Crystal	Space group	Case	experiment	Functional	Calculated Eg [eV]
indium monosulfide	C2/m, No. 12	on the lattice of InSe	unstrained InS (Pnnm): band gap 1.9 eV (single crystal, 300 K, optical measurements)	GW (G0W0 from PBE)	1.56
NbSeTe	P-3m1, No. 164	-	-	PBE+D3(BJ)	0.00
ScFeO3	R32, No. 155	on the lattice of FeGaO3	-	PBEsol0	4.70
Si2CGe	Pmm2, No. 25	+4.5% shear strain between [100] and [001]	-	DFT-PBEsol	0.00
rhombohedral aluminum carbide	-	+1.5% biaxial strain in the (0001) plane	unstrained Al4C3 (R-3m): band gap 2.3 eV (single crystal, optical absorption)	WC	1.27
Al2LuLaO6	P4/mmm, No. 123	at 3 GPa	-	DFT-PBEsol	3.17
Fe4SbAs	P4mm	-3.6% biaxial strain in the (110) plane	-	r2SCAN+rVV10	0.00
GeSi4C4Sn	Imm2, No. 44	+2% biaxial strain in the (001) plane, other dimensions held	-	GFN1-xTB (tight binding)	0.00
zircon-type yttrium arsenate	I4_1/amd, No. 141	+0.8% uniaxial strain along [100]	-	PBE0@PBE	6.38
ZnHgSiSe2S2	P-4, No. 81	-	-	PBE+D3(BJ)	1.17
zircon-type scandium phosphate	-	+2% biaxial strain in the (001) plane, other dimensions held	unstrained ScPO4 (I41/amd): optical gap 7.5 eV (powder, exciton peak in VUV luminescence excitation spectrum)	DFT-PBE	4.33
Cd2AsCl	P3m1	+2% biaxial strain in the (0001) plane	-	DFT-PBE	0.00